Relaxed structures from a DFT study of Li on Ce's site in CeO2 (Fm-3m)

They can include metastable forms and reference structures, such as a clean host or a free molecule. Learned potentials proposed many of the starting structures, and made any amorphous part.

A periodic cell (Ce38LiO78, charge +3), relaxed in r2SCAN:
117
Lattice="-8.1565 5.4377 8.1565 -8.1565 -8.1565 5.4377 8.1565 5.4377 8.1565" pbc="T T T"
O -1.018 -0.621 1.066
Ce -2.873 -0.01 2.91
O -1.389 1.384 3.884
O -1.397 -1.37 4.015
O -4.065 -4.071 4.068
O -4.122 -1.362 4.128
O -4.122 1.349 4.14
O 1.338 1.365 4.118
Ce -5.456 -5.468 5.441
Ce -0.006 0.002 5.441
Ce 2.704 2.694 5.441
Ce -2.713 2.754 5.448
Ce -2.715 -2.757 5.468
Ce -5.485 -0.002 5.495
O -1.363 1.359 6.707
O -6.707 4.013 6.737
O -4.077 -4.09 6.796
O -6.799 -4.048 6.803
O -6.81 -1.36 6.807
O -4.075 -1.358 6.814
O -6.817 1.336 6.832
O -4.079 1.366 6.829
O 1.35 1.354 6.808
O -4.033 4.089 6.788
O -1.346 4.079 6.799
O 1.349 4.093 6.807
O 4.005 4.073 6.812
O -6.79 -6.746 6.855
O -1.362 -1.36 6.852
Li -7.343 5.322 8.014
Ce -5.419 -2.709 8.146
Ce -5.438 2.725 8.133
Ce 0.016 2.735 8.135
Ce -8.051 -5.375 8.214
Ce -8.153 0.001 8.164
Ce -2.721 0.003 8.17
Ce 2.756 5.438 8.168
O -6.773 -4.078 9.522
O -4.068 -4.111 9.522
O -9.478 -4.015 9.533
O -6.789 -1.364 9.521
O -4.072 -1.397 9.509
O -9.515 -1.254 9.523
O -4.047 1.329 9.53
O -1.323 1.359 9.455
O 1.385 1.369 9.526
O -9.494 1.622 9.516
O -6.79 4.04 9.549
O -4.07 4.061 9.502
O -1.324 4.076 9.516
O 1.451 4.083 9.517
O -6.77 1.33 9.553
O 4.258 4.081 9.55
O -1.345 -1.375 9.76
Ce -2.756 -2.847 10.825
Ce 0.103 0.046 10.824
Ce -2.71 2.721 10.835
Ce -8.138 -2.691 10.899
Ce -10.877 0.025 10.889
Ce -5.415 -0.019 10.852
Ce -8.064 2.671 10.938
Ce 2.737 2.711 10.88
Ce -5.453 5.446 10.854
Ce 0.02 5.428 10.889
O -9.481 -1.357 12.238
O -12.222 -1.347 12.234
O -3.906 -1.349 12.241
O -1.385 1.214 12.201
O -9.491 1.344 12.244
O -6.789 1.364 12.245
O -4.112 1.391 12.239
O 1.369 1.383 12.23
O -1.358 4.004 12.229
O -4.083 4.074 12.216
O 1.344 4.075 12.245
O -4.096 6.779 12.217
O -1.368 6.755 12.235
O -6.708 -1.358 12.251
O -6.814 4.089 12.259
O 1.344 6.809 12.255
O -1.087 -1.688 13.098
Ce -10.858 -2.717 13.588
Ce -8.14 -0.004 13.612
Ce -2.873 0.169 13.587
Ce 0.006 2.692 13.588
Ce -5.465 2.766 13.611
Ce -2.719 5.394 13.559
Ce -0.001 8.161 13.618
O -1.173 -2.027 14.404
O -1.516 9.354 14.818
O -12.224 -1.378 14.937
O -9.516 1.353 14.938
O -6.812 4.087 14.944
O -4.08 6.792 14.922
O -9.478 -1.368 14.957
O -6.725 -1.363 14.967
O -3.941 -1.324 15.003
O -1.381 1.141 14.962
O -6.811 1.364 14.969
O -4.116 1.413 14.958
O -1.354 3.957 14.956
O -4.076 4.09 14.956
O -1.373 6.687 14.962
Ce -2.757 8.089 16.203
Ce -10.87 -0.041 16.299
Ce -5.464 0.023 16.344
Ce -8.155 2.707 16.329
Ce -2.715 2.734 16.346
Ce -5.425 5.423 16.306
O -9.513 1.341 17.616
O -6.783 4.097 17.642
O -4.073 6.783 17.643
O -4.064 1.346 17.669
O -6.799 1.372 17.655
O -4.06 4.067 17.675
Ce -5.438 2.707 19.043
O -6.783 4.116 20.345

A periodic cell (Ce38LiO78, charge -2, atomic moments summing to 0.9 μB), relaxed in r2SCAN with forces of up to 0.14 eV/Å left:
117
Lattice="-8.1565 5.4377 8.1565 -8.1565 -8.1565 5.4377 8.1565 5.4377 8.1565" pbc="T T T"
O -1.41 -1.356 1.404
Ce -2.718 -0.042 2.714
O -4.089 -4.083 4.074
O -4.087 -1.377 4.085
O -1.366 -1.36 4.104
O -4.083 1.35 4.079
O -1.367 1.362 4.069
O 1.35 1.355 4.118
Ce -5.476 -5.473 5.433
Ce -2.724 -2.729 5.438
Ce -5.445 0.007 5.44
Ce -0.008 -0.002 5.447
Ce -2.724 2.717 5.434
Ce 2.724 2.715 5.448
O -6.741 4.019 6.733
O -6.806 -4.05 6.803
O -4.083 -4.077 6.808
O -6.796 -1.359 6.797
O -4.082 -1.359 6.799
O -1.371 -1.357 6.806
O -6.808 1.335 6.799
O -4.083 1.36 6.789
O -1.364 1.361 6.8
O 1.357 1.362 6.821
O -4.051 4.085 6.799
O -1.353 4.074 6.797
O 1.35 4.079 6.801
O 4.049 4.089 6.813
O -6.769 -6.739 6.865
Ce -8.112 -5.453 8.152
Ce -5.431 -2.719 8.159
Ce -8.162 -0.007 8.153
Ce -2.727 0.004 8.167
Ce -0.004 2.716 8.169
Ce -5.472 2.752 8.151
Ce 2.709 5.44 8.158
O -9.512 -4.073 9.522
O -6.784 -4.086 9.523
O -4.075 -4.083 9.524
O -9.522 -1.359 9.518
O -6.8 -1.379 9.517
O -4.08 -1.351 9.516
O -1.357 -1.36 9.515
O -6.814 1.326 9.503
O -9.517 1.368 9.505
O -4.085 1.364 9.518
O -1.371 1.364 9.517
O 1.362 1.36 9.53
O -4.052 4.089 9.506
O -1.35 4.08 9.52
O 1.348 4.08 9.521
O 4.047 4.081 9.519
O -6.73 4.007 9.579
Ce -8.149 2.759 10.838
Ce -5.476 5.429 10.842
Ce -8.162 -2.724 10.875
Ce -2.689 -2.726 10.91
Ce -10.881 0.006 10.874
Ce -5.447 0.001 10.863
Ce 0.004 -0.031 10.915
Ce -2.724 2.727 10.868
Ce 2.709 2.715 10.877
Ce -0.004 5.45 10.882
O -12.211 -1.365 12.243
O -9.508 -1.357 12.229
O -6.812 -1.355 12.232
O -4.112 -1.36 12.238
O -1.423 -1.304 12.212
O -9.527 1.359 12.229
O -6.795 1.367 12.219
O -4.082 1.357 12.221
O -1.364 1.392 12.243
O -4.087 4.069 12.231
O -1.367 4.097 12.235
O 1.351 4.093 12.236
O -4.086 6.799 12.233
O -1.372 6.803 12.231
O 1.361 6.804 12.232
O 1.343 1.388 12.254
O -6.816 4.088 12.259
Ce -2.718 -0.012 13.548
Ce -10.871 -2.716 13.593
Ce -8.162 0.011 13.58
Ce -5.443 2.722 13.588
Ce -0.006 2.724 13.599
Ce -2.727 5.444 13.59
Ce -0.001 8.191 13.62
O -12.228 -1.365 14.946
O -9.523 1.358 14.935
O -6.801 1.358 14.933
O -4.086 1.369 14.949
O -4.075 6.804 14.948
O -1.425 9.449 14.884
O -9.51 -1.352 14.954
O -6.796 -1.355 14.951
O -4.07 -1.355 14.956
O -1.387 -1.355 14.98
O -1.369 1.323 14.961
O -6.796 4.084 14.951
O -4.082 4.081 14.954
O -1.37 4.052 14.953
O -1.358 6.763 14.959
Li 0.095 10.782 16.177
Ce -10.883 0 16.314
Ce -5.435 0.002 16.311
Ce -8.159 2.723 16.306
Ce -2.726 2.706 16.317
Ce -5.436 5.44 16.324
Ce -2.69 8.197 16.3
O -9.512 1.373 17.64
O -6.802 1.37 17.635
O -4.076 1.346 17.667
O -6.809 4.078 17.65
O -4.08 4.084 17.67
O -4.082 6.8 17.677
Ce -5.472 2.72 19.063
O -6.739 4.142 20.332

A periodic cell (Ce38LiO78, atomic moments summing to 0.9 μB), relaxed in r2SCAN:
117
Lattice="-8.1565 5.4377 8.1565 -8.1565 -8.1565 5.4377 8.1565 5.4377 8.1565" pbc="T T T"
O -1.411 -1.42 1.395
Ce -2.687 -0.008 2.682
O 1.369 1.355 3.891
O -4.034 -4.046 4.084
O -4.068 -1.362 4.071
O -1.326 -1.339 4.087
O -4.066 1.351 4.075
O -1.341 1.366 4.14
O -7.116 -7.127 5.183
Ce -2.673 -2.681 5.432
Ce -5.428 -0.005 5.431
Ce 0.01 -0.002 5.445
Ce 2.73 2.714 5.422
Ce -5.304 -5.313 5.457
Ce -2.715 2.691 5.457
O -6.843 -6.855 6.467
O 1.367 1.354 6.726
O -6.71 4.052 6.716
O -6.765 -4.133 6.813
O -4.034 -4.04 6.801
O -6.789 -1.391 6.798
O -1.346 -1.354 6.78
O -4.073 -1.346 6.798
O -6.799 1.343 6.805
O -4.084 1.361 6.793
O -1.357 1.357 6.825
O -4.029 4.08 6.812
O -1.347 4.084 6.803
O 1.355 4.07 6.797
O 4.051 4.073 6.788
Ce 0 2.735 8.143
Ce 2.715 5.425 8.149
Ce -8.249 -5.412 8.187
Ce -5.436 -2.714 8.183
Ce -8.153 -0.005 8.16
Ce -2.745 0.001 8.152
Ce -5.477 2.744 8.17
Ce -2.724 5.442 8.169
O -9.531 -4.086 9.513
O -6.819 -4.079 9.535
O -4.08 -4.099 9.512
O -9.515 -1.375 9.522
O -6.792 -1.376 9.522
O -4.084 -1.359 9.519
O -1.364 -1.342 9.463
O -9.525 1.324 9.517
O -6.814 1.331 9.506
O -4.092 1.372 9.525
O -1.384 1.369 9.529
O 1.332 1.363 9.467
O -4.033 4.099 9.526
O -1.352 4.086 9.514
O 1.352 4.073 9.521
O 4.05 4.06 9.507
O -6.687 4.002 9.648
Ce -0.107 0.042 10.84
Ce -8.15 2.74 10.847
Ce -8.158 -2.719 10.884
Ce -2.688 -2.722 10.914
Ce -10.869 -0.001 10.859
Ce -5.434 0.004 10.882
Ce -2.719 2.721 10.886
Ce 2.724 2.719 10.855
Ce -5.4 5.338 10.922
Ce -0.004 5.435 10.883
O -1.376 -1.277 12.145
O -9.575 -1.355 12.239
O -6.827 -1.359 12.236
O -4.086 -1.376 12.243
O -12.379 -1.342 12.23
O 1.39 1.206 12.216
O -4.063 1.344 12.245
O -9.502 1.364 12.234
O -6.776 1.358 12.234
O -1.342 1.408 12.24
O 1.367 4.012 12.233
O -4.069 4.051 12.24
O -1.349 4.097 12.245
O -1.355 6.813 12.241
O 1.371 6.759 12.236
O -6.77 4.08 12.343
O -4.065 6.766 12.26
Ce -8.16 0.013 13.591
Ce -2.684 -0.045 13.597
Ce -5.427 2.684 13.624
Ce 0.012 2.71 13.601
Ce -2.702 5.446 13.618
Ce 0.005 8.181 13.634
O -4.107 -1.386 14.938
O -6.791 1.35 14.939
O -1.419 9.455 14.907
O -9.541 -1.359 14.961
O -6.82 -1.366 14.954
O -12.28 -1.331 14.976
O -4.065 1.341 14.97
O -9.493 1.364 14.961
O -1.338 1.397 14.953
O -4.075 4.074 14.957
O -1.35 4.071 14.952
O -4.083 6.787 14.972
O -1.349 6.773 14.964
O -1.428 -1.261 15.059
O -6.787 4.073 15.088
Ce -10.858 -0.003 16.336
Ce -5.434 -0.039 16.3
Ce -8.158 2.707 16.339
Ce -2.72 2.725 16.302
Ce -5.427 5.437 16.338
Ce -2.7 8.173 16.311
Li -0.408 10.492 16.291
O -6.78 1.338 17.624
O -4.076 1.332 17.686
O -9.503 1.375 17.664
O -4.069 4.047 17.653
O -4.099 6.77 17.694
O -6.803 4.063 17.956
Ce -5.389 2.599 19.004

A periodic cell (Ce38LiO78, charge +2, atomic moments summing to 2.6 μB), relaxed in r2SCAN with forces of up to 0.16 eV/Å left:
117
Lattice="-8.1565 5.4377 8.1565 -8.1565 -8.1565 5.4377 8.1565 5.4377 8.1565" pbc="T T T"
O -1.457 -1.468 1.441
Ce -2.695 0.001 2.693
O 1.364 1.36 3.825
O -4.011 -4.011 4.073
O -4.057 -1.338 4.06
O -1.316 -1.319 4.096
O -4.075 1.368 4.071
O -1.359 1.387 4.125
O -7.087 -7.052 4.778
Ce -5.238 -5.229 5.432
Ce -2.649 -2.65 5.434
Ce -5.421 -0.004 5.423
Ce 0.011 0.015 5.434
Ce 2.748 2.731 5.409
Ce -2.73 2.704 5.451
O -7.079 -7.041 6.051
O 1.371 1.371 6.689
O -6.746 -4.213 6.798
O -4.01 -4.009 6.794
O -6.789 -1.411 6.792
O -4.071 -1.327 6.793
O -1.338 -1.336 6.777
O -6.791 1.358 6.79
O -4.089 1.382 6.796
O -1.356 1.375 6.809
O -4.13 4.097 6.797
O -1.377 4.101 6.797
O 1.394 4.081 6.787
O 4.171 4.07 6.768
Ce -8.152 -0.004 8.15
Ce -2.746 0.025 8.133
Ce -0.004 2.749 8.125
Ce -8.255 -5.383 8.206
Ce -5.434 -2.701 8.182
Ce -5.49 2.736 8.196
O 1.332 1.374 9.445
O -9.533 -4.07 9.511
O -6.821 -4.058 9.53
O -4.087 -4.074 9.5
O -9.508 -1.369 9.511
O -6.787 -1.351 9.51
O -4.074 -1.348 9.514
O -1.359 -1.332 9.452
O -9.517 1.309 9.506
O -6.812 1.369 9.506
O -4.104 1.388 9.515
O -1.385 1.382 9.513
O -4.058 4.102 9.518
O -1.367 4.099 9.497
O 1.341 4.084 9.504
O 4.031 4.066 9.491
O -6.755 4.082 9.607
Ce -10.855 0.002 10.849
Ce -0.103 0.073 10.81
Ce 2.718 2.741 10.837
Ce -8.156 -2.7 10.88
Ce -2.682 -2.668 10.879
Ce -5.434 0.014 10.885
Ce -8.151 2.735 10.87
Ce -2.714 2.73 10.878
Ce -5.387 5.341 10.938
Ce -0.009 5.428 10.859
O -1.394 -1.244 12.121
O -6.828 -1.352 12.23
O -4.089 -1.371 12.23
O -12.381 -1.314 12.213
O -9.582 -1.348 12.232
O 1.409 1.216 12.199
O -4.05 1.347 12.238
O -9.49 1.378 12.232
O -6.773 1.362 12.237
O -1.328 1.417 12.228
O 1.37 4.013 12.222
O -4.062 4.061 12.235
O -1.343 4.096 12.235
O -1.353 6.808 12.219
O 1.366 6.756 12.219
O -6.76 4.079 12.327
O -4.061 6.78 12.259
Ce -10.903 -2.708 13.596
Ce -5.431 -2.717 13.578
Ce -8.162 0.017 13.59
Ce -2.675 -0.035 13.585
Ce -5.42 2.687 13.624
Ce 0.009 2.715 13.585
Ce -2.702 5.444 13.611
Ce 0.006 8.127 13.569
O -9.587 -1.351 14.945
O -6.817 -1.361 14.939
O -4.074 -1.377 14.932
O -6.786 1.358 14.945
O -1.334 1.392 14.947
O -4.072 4.083 14.95
O -1.343 4.084 14.942
O -1.361 6.803 14.943
O 1.275 9.541 14.924
O -12.384 -1.31 14.961
O -1.349 -1.315 15.017
O -4.056 1.344 14.959
O -9.482 1.374 14.969
O -4.088 6.796 14.973
O -1.253 9.52 14.96
O -6.787 4.083 15.073
Ce -10.863 0.01 16.335
Ce -5.428 -0.03 16.285
Ce -8.156 2.713 16.324
Ce -2.716 2.735 16.288
Ce -5.428 5.45 16.313
Ce -2.706 8.143 16.346
Li -0.384 10.422 16.533
O -6.768 1.336 17.641
O -4.071 4.057 17.647
O -9.516 1.369 17.681
O -4.077 1.357 17.675
O -4.087 6.783 17.684
O -6.799 4.072 17.921
Ce -5.386 2.649 18.952

A periodic cell (Ce38LiO78, charge -3), relaxed in r2SCAN:
117
Lattice="-8.1565 5.4377 8.1565 -8.1565 -8.1565 5.4377 8.1565 5.4377 8.1565" pbc="T T T"
O -1.459 -1.458 1.452
Ce -2.688 -0.002 2.682
O -4.083 -4.081 4.074
O -4.082 -1.367 4.08
O -1.352 -1.355 4.11
O -1.354 1.345 4.124
O 1.352 1.348 4.102
O -4.079 1.366 4.077
Ce -5.473 -5.47 5.439
Ce -2.725 -2.718 5.426
Ce -5.437 0.011 5.437
Ce -0.003 -0.003 5.442
Ce -2.724 2.714 5.438
Ce 2.717 2.718 5.438
O -6.74 -6.757 6.845
O -6.803 -4.063 6.796
O -4.081 -4.076 6.807
O -6.793 -1.359 6.799
O -4.081 -1.36 6.798
O -1.37 -1.359 6.799
O -6.802 1.345 6.799
O -4.081 1.357 6.791
O -1.363 1.359 6.825
O 1.358 1.36 6.818
O -6.741 4.039 6.754
O -4.055 4.083 6.804
O -1.356 4.073 6.799
O 1.338 4.071 6.798
O 4.034 4.086 6.806
Ce -8.165 -5.484 8.119
Ce -5.437 -2.73 8.16
Ce -8.16 -0.003 8.154
Ce -2.724 0 8.17
Ce -0.005 2.71 8.174
Ce -5.472 2.751 8.157
Li -7.661 5.423 8.157
Ce -2.719 5.438 8.157
Ce 2.706 5.438 8.158
O -9.527 -4.092 9.516
O -6.794 -4.086 9.518
O -4.079 -4.084 9.519
O -9.521 -1.386 9.517
O -6.798 -1.378 9.517
O -4.081 -1.351 9.517
O -1.352 -1.363 9.486
O -9.509 1.316 9.502
O -6.806 1.336 9.507
O -4.083 1.363 9.522
O -1.371 1.36 9.532
O 1.364 1.361 9.525
O -4.055 4.085 9.513
O -1.355 4.08 9.522
O 1.338 4.078 9.525
O 4.035 4.087 9.508
O -6.741 4.034 9.554
Ce -8.165 2.758 10.83
Ce -5.473 5.437 10.844
Ce -8.162 -2.735 10.868
Ce -2.689 -2.716 10.915
Ce -10.881 0.001 10.871
Ce -5.439 0.001 10.875
Ce -0.008 -0.039 10.923
Ce -2.723 2.719 10.881
Ce 2.718 2.718 10.878
Ce -0.006 5.455 10.885
O -1.46 -1.259 12.145
O -12.212 -1.366 12.24
O -9.512 -1.36 12.229
O -6.82 -1.359 12.229
O -4.123 -1.367 12.244
O -9.528 1.36 12.222
O -6.793 1.358 12.227
O -4.08 1.357 12.23
O 1.351 1.383 12.247
O -4.08 4.071 12.237
O -1.364 4.105 12.236
O 1.359 4.098 12.235
O -4.084 6.803 12.233
O -1.37 6.812 12.236
O 1.363 6.805 12.235
O -1.352 1.404 12.25
O -6.803 4.079 12.25
Ce -8.162 0.009 13.579
Ce -2.689 -0.038 13.597
Ce -5.437 2.717 13.584
Ce -0.003 2.722 13.598
Ce -2.724 5.451 13.595
Ce -0.008 8.203 13.634
O -12.211 -1.363 14.947
O -4.123 -1.367 14.947
O -9.52 1.36 14.927
O -6.799 1.36 14.936
O -4.081 6.797 14.946
O -1.457 9.426 14.856
O -9.513 -1.353 14.954
O -6.818 -1.352 14.954
O -4.081 1.36 14.961
O -1.353 1.391 14.951
O -6.792 4.079 14.953
O -4.082 4.079 14.954
O -1.369 4.079 14.954
O -1.353 6.767 14.959
O -1.46 -1.267 15.054
Ce -10.88 0.005 16.315
Ce -5.438 0.002 16.314
Ce -8.16 2.722 16.311
Ce -2.725 2.707 16.313
Ce -5.436 5.44 16.325
Ce -2.689 8.195 16.312
O -9.51 1.375 17.631
O -6.804 1.37 17.649
O -4.084 1.355 17.677
O -6.804 4.077 17.658
O -4.08 4.087 17.671
O -4.08 6.8 17.679
Ce -5.473 2.72 19.064
O -6.74 4.124 20.351

A periodic cell (Ce38LiO78, charge -3), relaxed in r2SCAN with forces of up to 0.12 eV/Å left:
117
Lattice="-8.1565 5.4377 8.1565 -8.1565 -8.1565 5.4377 8.1565 5.4377 8.1565" pbc="T T T"
O -1.411 -1.4 1.397
Ce -2.69 -0.001 2.688
O -4.077 -4.08 4.068
O -4.078 -1.369 4.081
O -1.354 -1.358 4.091
O -1.353 1.347 4.102
O 1.352 1.345 4.117
O -4.074 1.364 4.075
Ce -5.468 -5.474 5.437
Ce -2.72 -2.723 5.426
Ce -5.435 0.011 5.436
Ce 0.003 -0.005 5.442
Ce -2.718 2.72 5.436
Ce 2.724 2.714 5.436
O -6.697 3.984 6.693
O -4.076 -4.076 6.804
O -6.804 -4.05 6.792
O -6.788 -1.362 6.796
O -4.076 -1.359 6.795
O -1.367 -1.359 6.794
O -6.805 1.326 6.799
O -4.076 1.358 6.786
O -1.358 1.36 6.813
O 1.362 1.36 6.82
O -4.034 4.086 6.804
O -1.339 4.07 6.796
O 1.354 4.073 6.796
O 4.051 4.084 6.804
O -6.712 -6.716 6.884
Ce -8.15 -5.48 8.12
Ce -8.153 -0.007 8.15
Ce -5.432 -2.731 8.155
Ce -2.72 0.002 8.166
Ce 0.004 2.711 8.171
Ce -5.468 2.754 8.151
Ce 2.716 5.438 8.156
Li 7.727 5.433 8.282
O -9.52 -4.085 9.515
O -6.786 -4.09 9.517
O -4.074 -4.085 9.516
O -9.516 -1.377 9.514
O -6.793 -1.385 9.514
O -4.077 -1.351 9.512
O -1.352 -1.362 9.495
O -9.508 1.337 9.502
O -6.805 1.318 9.5
O -4.077 1.361 9.519
O -1.365 1.362 9.521
O 1.371 1.361 9.525
O -4.039 4.087 9.505
O -1.34 4.079 9.521
O 1.354 4.079 9.52
O 4.056 4.084 9.51
O -6.711 3.988 9.593
Ce -8.149 2.754 10.831
Ce -5.47 5.435 10.836
Ce -8.154 -2.735 10.866
Ce -2.684 -2.717 10.907
Ce -10.875 -0.001 10.873
Ce -5.433 -0.001 10.868
Ce 0.006 -0.035 10.915
Ce -2.718 2.718 10.874
Ce 2.722 2.719 10.877
Ce 0.005 5.454 10.881
O -12.191 -1.368 12.243
O -9.495 -1.36 12.224
O -6.804 -1.361 12.227
O -4.104 -1.367 12.239
O -1.422 -1.303 12.186
O -9.522 1.357 12.225
O -6.786 1.357 12.219
O -4.075 1.357 12.226
O -1.351 1.388 12.245
O 1.352 1.404 12.249
O -4.075 4.069 12.233
O -1.36 4.099 12.232
O 1.362 4.104 12.231
O -4.078 6.803 12.23
O -1.365 6.805 12.229
O 1.37 6.81 12.232
O -6.806 4.081 12.261
Ce -10.861 -2.719 13.59
Ce -8.153 0.007 13.575
Ce -2.686 -0.033 13.591
Ce -5.434 2.719 13.579
Ce 0.003 2.725 13.595
Ce -2.721 5.449 13.588
Ce 0.006 8.198 13.627
O -12.196 -1.368 14.942
O -6.802 -1.354 14.95
O -4.101 -1.365 14.946
O -9.515 1.358 14.931
O -6.794 1.358 14.924
O -6.786 4.078 14.948
O -4.076 6.794 14.942
O -1.421 9.465 14.898
O -9.498 -1.353 14.952
O -1.41 -1.325 14.998
O -4.077 1.363 14.958
O -1.354 1.373 14.95
O -4.076 4.078 14.951
O -1.366 4.075 14.951
O -1.353 6.775 14.955
Ce -10.875 0.002 16.311
Ce -5.433 0.003 16.31
Ce -8.155 2.724 16.301
Ce -2.72 2.707 16.314
Ce -5.434 5.438 16.321
Ce -2.686 8.188 16.306
O -9.507 1.372 17.643
O -6.804 1.375 17.623
O -6.806 4.074 17.636
O -4.078 1.352 17.671
O -4.075 4.088 17.667
O -4.075 6.798 17.676
Ce -5.466 2.721 19.064
O -6.696 4.18 20.294

A periodic cell (Ce19LiO40, charge -3), relaxed in r2SCAN with forces of up to 0.10 eV/Å left:
60
Lattice="-2.7188 5.4377 8.1565 8.1565 5.4377 2.7188 -8.1565 5.4377 -2.7188" pbc="T T T"
O -6.735 6.843 -1.291
Ce -2.688 2.682 -0.003
Ce -5.454 5.442 -0.03
Ce 0 5.441 0.007
Ce -2.687 8.199 -0.005
Li 0.048 10.665 0.311
O -4.081 4.067 1.348
O -1.36 4.095 1.344
O -4.082 6.809 1.345
O -1.363 6.799 1.342
O 1.339 4.085 1.369
O 4.039 4.084 1.388
O -6.793 6.786 1.396
O 1.337 6.788 1.374
O 4.034 6.789 1.389
O -4.09 9.527 1.37
O -1.39 9.485 1.42
O 1.409 9.474 1.416
Ce -0.005 2.683 2.699
Ce -2.722 5.438 2.697
Ce 2.697 5.437 2.733
Ce -5.434 8.159 2.725
Ce -0.005 8.188 2.704
Ce -2.678 10.881 2.708
O -4.075 6.786 4.044
O -1.38 6.786 4.04
O -9.445 9.459 4.02
O -1.378 4.083 4.051
O 1.351 4.069 4.091
O 1.344 6.807 4.093
O 4.051 6.785 4.086
O -6.764 9.527 4.086
O -4.059 9.509 4.082
O -1.337 9.518 4.118
O 1.364 9.526 4.111
O -4.054 12.248 4.08
O -1.332 12.226 4.127
O 6.733 6.859 4.163
Ce 2.723 8.155 5.446
Ce -5.41 10.878 5.439
Ce -0.035 5.439 5.467
Ce -2.711 8.12 5.474
Ce 0.01 10.875 5.471
Ce -2.71 13.637 5.476
O -4.173 6.882 6.711
O -1.265 6.882 6.709
O 1.401 6.784 6.808
O -6.764 9.521 6.785
O -4.055 9.537 6.803
O -1.357 9.538 6.828
O 1.363 9.502 6.818
O 4.081 9.529 6.772
O -6.761 12.231 6.782
O -4.054 12.226 6.801
O -1.352 12.227 6.83
O 1.368 12.245 6.82
Ce -0.029 8.117 8.166
Ce 2.741 10.876 8.201
Ce -0.024 13.632 8.167
O 4.001 9.452 9.451

A periodic cell (Ce38LiO78, charge -3), relaxed in r2SCAN:
117
Lattice="-8.1565 5.4377 8.1565 -8.1565 -8.1565 5.4377 8.1565 5.4377 8.1565" pbc="T T T"
O -1.399 -1.41 1.405
Ce -2.683 0.002 2.68
O -4.082 -4.082 4.07
O -4.08 -1.367 4.079
O -1.355 -1.36 4.092
O -1.354 1.346 4.112
O 1.353 1.347 4.109
O -4.075 1.365 4.072
Ce -5.478 -5.476 5.435
Ce -2.725 -2.72 5.424
Ce -5.434 0.012 5.434
Ce -0.001 -0.003 5.438
Ce -2.723 2.716 5.436
Ce 2.721 2.717 5.436
O -6.726 4.009 6.727
O -6.803 -4.061 6.794
O -4.08 -4.076 6.803
O -6.792 -1.361 6.797
O -4.079 -1.359 6.796
O -1.368 -1.358 6.788
O -6.803 1.334 6.799
O -4.08 1.359 6.787
O -1.36 1.36 6.818
O 1.359 1.36 6.818
O -4.048 4.084 6.804
O -1.35 4.072 6.797
O 1.346 4.072 6.797
O 4.044 4.085 6.805
O -6.738 -6.747 6.864
Ce -8.158 -5.48 8.117
Ce -5.435 -2.731 8.156
Ce -8.157 -0.003 8.152
Ce -2.723 0.002 8.165
Ce -0.001 2.712 8.171
Ce -5.474 2.756 8.15
Li -8.118 5.238 8.455
O -9.524 -4.088 9.516
O -6.791 -4.087 9.517
O -4.077 -4.083 9.517
O -9.519 -1.379 9.515
O -6.796 -1.379 9.514
O -4.079 -1.351 9.515
O -1.352 -1.361 9.479
O -9.511 1.333 9.504
O -6.805 1.332 9.505
O -4.081 1.363 9.518
O -1.369 1.363 9.525
O 1.367 1.363 9.524
O -4.059 4.086 9.511
O -1.35 4.081 9.52
O 1.35 4.08 9.522
O 4.06 4.086 9.51
O -6.754 4.026 9.561
Ce -8.158 2.749 10.835
Ce -5.473 5.44 10.838
Ce -8.157 -2.734 10.867
Ce -2.682 -2.715 10.911
Ce -10.881 0 10.87
Ce -5.435 -0.001 10.87
Ce -0.001 -0.034 10.915
Ce -2.723 2.72 10.877
Ce 2.722 2.719 10.877
Ce -0.001 5.456 10.882
O -1.456 -1.26 12.142
O -12.199 -1.37 12.243
O -9.504 -1.361 12.227
O -6.812 -1.361 12.227
O -4.118 -1.368 12.242
O -9.525 1.356 12.224
O -6.79 1.356 12.223
O -4.077 1.356 12.226
O -1.352 1.405 12.247
O 1.351 1.403 12.248
O -6.803 4.078 12.249
O -4.079 4.072 12.235
O -1.362 4.107 12.233
O 1.36 4.106 12.232
O -4.083 6.803 12.23
O -1.368 6.811 12.232
O 1.367 6.81 12.232
Ce -10.873 -2.718 13.593
Ce -5.442 -2.718 13.593
Ce -8.158 0.006 13.577
Ce -2.682 -0.037 13.591
Ce -5.434 2.718 13.581
Ce -0.001 2.724 13.596
Ce -2.723 5.451 13.591
Ce -0.001 8.204 13.629
O -12.209 -1.364 14.946
O -4.109 -1.366 14.946
O -9.519 1.36 14.927
O -6.796 1.36 14.929
O -6.79 4.08 14.944
O -4.077 6.798 14.943
O -1.438 9.442 14.874
O -9.507 -1.352 14.951
O -6.809 -1.352 14.951
O -1.428 -1.298 15.026
O -4.078 1.362 14.958
O -1.355 1.382 14.951
O -4.079 4.079 14.953
O -1.367 4.078 14.952
O -1.353 6.771 14.957
Ce -10.879 0.005 16.312
Ce -5.435 0.005 16.312
Ce -8.158 2.723 16.305
Ce -2.724 2.708 16.312
Ce -5.435 5.439 16.322
Ce -2.682 8.196 16.306
O -9.51 1.374 17.635
O -6.804 1.373 17.637
O -6.806 4.076 17.637
O -4.082 1.355 17.674
O -4.079 4.087 17.671
O -4.077 6.801 17.675
Ce -5.478 2.723 19.068
O -6.705 4.176 20.299
